Calculated properties

BEEF-vdW run on BaLaF5 (space group C2/c) finished: average volume per atom = 17.5 A^3/atom
HSE run on InZr3 (space group P63/mmc) finished: average volume per atom = 22.4 A^3/atom; vs expt.: InZr3 (Pm-3m): volume 22.18 Å³/atom (diffraction)